First-principles data

[r2SCAN+U] Ac2 Mn1 O6 Pb1 [Fm-3m]: total magnetic moment per atom = 0.00 μ_B/atom
[r²SCAN] Bi1 Cl2 F6 K1 [C2/m], spin polarization neglected: formation energy per atom = -1.92 eV/atom
[HSE06] scheelite-type sodium bismuth tungstate [I-4]: total magnetic moment per atom = 0.00 μ_B/atom
[r²SCAN] KNaWO2F4 [P4/nmm]: volume = 16.4 Å³ per atom
[r2SCAN+rVV10] I6 Mg1 Yb2 [P-31m]: total magnetic moment per atom = 0.00 μ_B/atom
[r²SCAN] Ni1 Os2 V1 [Cmcm]: volume = 12.8 Å³ per atom
[r2SCAN+rVV10] Pd1 Rb2 S6 [P42/m]: volumetric mass density = 3.43 g cm⁻³, decomposition energy (negative if stable) = 33 meV per atom, cohesive energy E_c = 3.38 eV/atom
[an independent-particle absorption spectrum (PBE, shifted to HSE06's gap)] Ho1 In2 O6 Sm1 [Amm2], gap: HSE06, wavelength: 589, thickness: 500: reciprocal dispersive power = 37.1
[HSE06] Fe4 Se5 Te1 [P1]: calculated energy band gap = 1.33 eV
[r²SCAN] Cu2 Li1 O2 [Cmmm] (remark: the magnetic order is undecided): total magnetic moment per atom = 0.04 μ_B/atom
[r²SCAN] MgB2O4 [C2221]: formation energy per atom = -2.68 eV/atom
[r²SCAN] barium hexafluorosilicate [R-3]: volume = 13.0 Å³ per atom; vs observed: BaSiF6 (R-3m): volume = 13.08 Å³/atom (diffraction)
[HSE06] Ba2 La1 O6 Ta1 [P21]: calculated E_g (direct) = 5.65 eV, volumetric mass density = 7.01 g cm⁻³, decomposition energy (negative if stable) = 73 meV per atom
[r²SCAN] Fe8 La2 Ni9 [R-3m]: largest local moment = 2.95 μB, μ_0M_s = 1.23 T, absolute value of the spin polarization at E_F = 50 %, min(E_non-FM) − E_FM = 71.9 meV per magnetic atom
[r2SCAN+rVV10] F1 Mg1 P1 Sr1 [P4/nmm]: formation energy per atom = -2.31 eV/atom
[rev-vdW-DF2] As2 Ga1 Na1 Rb2 [Pccm]: total magnetic moment per atom = 0.00 μ_B/atom